As measured, Ag (P63/mmc) has a = 2.886, c = 10 Å (diffraction). As measured, Ag (phase not stated) has a density of 10.5 g/cm³ (293 K, cubic). With DFT (PBEsol), we obtain for 4H-Ag (space group P63/mmc) (started as P63/mmc) a volumetric mass density of 10.75 g/cm^3, an average distance from each atom to its closest neighbor of 2.863 Å, an a of 2.872 Å, a lattice parameter c of 9.335 Å and a minimum distance from Ag to any other atom of 2.863 Å.
Experiment gives Rb2TeBr6 (Fm-3m) a = 10.774 Å (synchrotron powder X-ray diffraction). Calculations on vacancy-ordered double perovskite Rb2TeBr6 (space group Fm-3m) with DFT (r2SCAN) yield a volumetric mass density of 4.031 g/cm^3, an average distance from each atom to its closest neighbor of 2.964 Å, an a of 10.86 Å and a mean distance d_avg of the 6 nearest atoms from the Te site of 2.714 Å.
Calculations on Mg3Al5 (space group Amm2, orthorhombic) with DFT (PBEsol) yield a volumetric mass density of 2.371 g/cm^3, an average distance from each atom to its closest neighbor of 2.887 Å, an a of 4.807 Å, a unit-cell edge length b of 5.924 Å, a lattice parameter c of 10.22 Å and a mean Mg–neighbor distance (12 nearest neighbors) of 2.961 Å.
Calculations on NiAgRu2 (space group P4/mmm, tetragonal) with DFT (PBEsol) yield a volumetric mass density of 11.41 g/cm^3, an average distance from each atom to its closest neighbor of 2.582 Å, an a of 3.652 Å, a lattice parameter c of 4.023 Å and a mean distance d_avg of the 12 nearest atoms from the Ru site of 2.672 Å.
Experimentally, TiCu (amorphous) has a density of 6.25 g/cm³. Calculations on TiCu (space group P3m1, trigonal) with DFT (PBEsol) yield a volumetric mass density of 6.549 g/cm^3, an average distance from each atom to its closest neighbor of 2.598 Å, an a of 2.763 Å and a mean distance d_avg of the 12 nearest atoms from the Ti site of 2.750 Å.
As measured, unstrained BAs (F-43m) has a density of 5.22 g/cm³. Calculations on cubic BAs (+0.8% uniaxial strain along [001]) with DFT (PBEsol) yield a volumetric mass density of 5.226 g/cm^3, an average distance from each atom to its closest neighbor of 2.068 Å, a shortest center-to-vertex distance in the As coordination polyhedron of 2.068 Å, a distance from As to its farthest first-shell neighbor of 2.068 Å and an average strain perpendicular to the loading direction of -0.160 %.
Experiment gives Rb2PdBr6 (Fm-3m) a = 10.25 Å (K2PtCl6 type). Calculations on vacancy-ordered double perovskite Rb2PdBr6 (space group Fm-3m, cubic) with DFT (r2SCAN) yield a volumetric mass density of 4.374 g/cm^3, an average distance from each atom to its closest neighbor of 2.761 Å, an a of 10.47 Å and a mean distance d_avg of the 6 nearest atoms from the Pd site of 2.491 Å.
With DFT (PBEsol), we obtain for TiCu2Pt (space group Fm-3m, cubic) a volumetric mass density of 11.60 g/cm^3, an average distance from each atom to its closest neighbor of 2.581 Å, an a of 5.961 Å and a mean distance d_avg of the 8 nearest atoms from the Pt site of 2.581 Å.
In experiments on unstrained CaS (Fm-3m), the density is 2.56 g/cm³ (296.75 K). With DFT (PBEsol), we obtain for rock-salt CaS (-1% uniaxial strain along [001]) a volumetric mass density of 2.702 g/cm^3, an average distance from each atom to its closest neighbor of 2.788 Å, a shortest center-to-vertex distance in the Ca coordination polyhedron of 2.788 Å, a distance from Ca to its farthest first-shell neighbor of 2.820 Å and an average strain perpendicular to the loading direction of 0.145 %.
Calculations on ordered Mg0.25Zn0.75S (space group P-43m, cubic) with DFT (PBEsol) yield a volumetric mass density of 3.615 g/cm^3, an average distance from each atom to its closest neighbor of 2.341 Å, an a of 5.431 Å, a mean Zn–neighbor distance (4 nearest neighbors) of 2.331 Å and a mean Mg–neighbor distance (4 nearest neighbors) of 2.417 Å.
Calculations on TiAlN2 (space group I-42d, tetragonal) with DFT (PBEsol) yield a volumetric mass density of 3.807 g/cm^3, an average distance from each atom to its closest neighbor of 1.921 Å, an a of 4.510 Å, a lattice parameter c of 8.824 Å and a mean distance d_avg of the 4 nearest atoms from the Ti site of 1.977 Å.
With DFT (PBEsol), we obtain for ordered SnSb0.75As0.25 (space group Pm-3m, cubic) a volumetric mass density of 7.018 g/cm^3, an average distance from each atom to its closest neighbor of 3.002 Å, an a of 6.005 Å, a mean As–neighbor distance (6 nearest neighbors) of 3.002 Å and a mean Sb–neighbor distance (6 nearest neighbors) of 3.002 Å.
Experiment gives LiGa (Fd-3m) a = 6.195 Å. With DFT (PBEsol), we obtain for NaTl-type LiGa a volumetric mass density of 4.376 g/cm^3, an average distance from each atom to its closest neighbor of 2.663 Å, an a of 6.151 Å and a mean distance d_avg of the 8 nearest atoms from the Ga site of 2.663 Å.
With DFT (r2SCAN), we obtain for CaGeN2 (space group R-3m, rhombohedral) a volumetric mass density of 3.296 g/cm^3, an average distance from each atom to its closest neighbor of 1.884 Å, an a of 3.760 Å, a lattice parameter c of 17.37 Å and a mean distance d_avg of the 2 nearest atoms from the Ge site of 1.683 Å.
With DFT (PBEsol), we obtain for Al4Sb3As (space group P-43m) a volumetric mass density of 4.117 g/cm^3, an average distance from each atom to its closest neighbor of 2.567 Å, an a of 6.046 Å, a mean As–neighbor distance (4 nearest neighbors) of 2.514 Å and a mean Sb–neighbor distance (4 nearest neighbors) of 2.655 Å.
Calculations on TiZr2NbN4 (space group P-6m2) with DFT (PBEsol) yield a volumetric mass density of 7.286 g/cm^3, an average distance from each atom to its closest neighbor of 2.188 Å, an a of 3.047 Å, a lattice parameter c of 10.75 Å and a mean distance d_avg of the 6 nearest atoms from the Ti site of 2.156 Å.
With DFT (PBEsol), we obtain for VMoN2 (space group Pmm2) a volumetric mass density of 7.945 g/cm^3, an average distance from each atom to its closest neighbor of 2.091 Å, an a of 2.719 Å, a unit-cell edge length b of 2.792 Å, a lattice parameter c of 4.816 Å and a mean distance d_avg of the 6 nearest atoms from the V site of 2.083 Å.
With DFT (PBEsol), we obtain for ordered Mg0.75Cd0.25Te (space group Cm, monoclinic) a volumetric mass density of 4.296 g/cm^3, an average distance from each atom to its closest neighbor of 2.790 Å, an a of 16.86 Å, a unit-cell edge length b of 4.572 Å, a lattice parameter c of 7.900 Å and a lattice angle β of the conventional cell of 117.9 deg.
When CaCu5 (P6/mmm) is measured, a = 5.082, c = 4.078 Å. With DFT (PBEsol), we obtain for CaCu5 (space group P6/mmm, hexagonal) a volumetric mass density of 6.842 g/cm^3, an average distance from each atom to its closest neighbor of 2.539 Å, an a of 5.002 Å, a lattice parameter c of 4.007 Å and a mean first-shell distance at the Cu site of 2.480 Å.
With DFT (PBEsol), we obtain for ZrTaSi2 (space group P4/mmm, tetragonal) a volumetric mass density of 7.717 g/cm^3, an average distance from each atom to its closest neighbor of 2.597 Å, an a of 3.688 Å, a lattice parameter c of 5.194 Å and a mean distance d_avg of the 6 nearest atoms from the Si site of 2.604 Å.
With DFT (PBEsol), we obtain for VTaN2 (space group Imm2) a volumetric mass density of 11.26 g/cm^3, an average distance from each atom to its closest neighbor of 2.120 Å, an a of 2.847 Å, a unit-cell edge length b of 5.501 Å, a lattice parameter c of 4.893 Å and a mean distance d_avg of the 6 nearest atoms from the Ta site of 2.142 Å.
Experimentally, unstrained ZnSe (sphalerite, F-43m) has a density of 5.28 g/cm³. Calculations on zinc-blende ZnSe (space group F-43m) (+0.75% biaxial strain in the (001) plane) with DFT (PBEsol) yield a volumetric mass density of 5.342 g/cm^3, an average distance from each atom to its closest neighbor of 2.443 Å, a shortest center-to-vertex distance in the Se coordination polyhedron of 2.443 Å, a distance from Se to its farthest first-shell neighbor of 2.443 Å and a relative change in the (001) interplanar spacing of -0.914 %.
Calculations on AgAl3 (space group P-3m1, trigonal) with DFT (PBEsol) yield a volumetric mass density of 4.817 g/cm^3, an average distance from each atom to its closest neighbor of 2.820 Å, an a of 2.862 Å, a lattice parameter c of 9.176 Å and a mean distance d_avg of the 12 nearest atoms from the Al site of 2.847 Å.
In experiments on unstrained SiC (3C, F-43m), the density is 3.21 g/cm³. With DFT (PBEsol), we obtain for zinc-blende SiC (-2.4% biaxial strain in the (001) plane) a volumetric mass density of 3.328 g/cm^3, an average distance from each atom to its closest neighbor of 1.867 Å, a shortest center-to-vertex distance in the C coordination polyhedron of 1.867 Å, a distance from C to its farthest first-shell neighbor of 1.867 Å and a relative change in the (001) interplanar spacing of 1.644 %.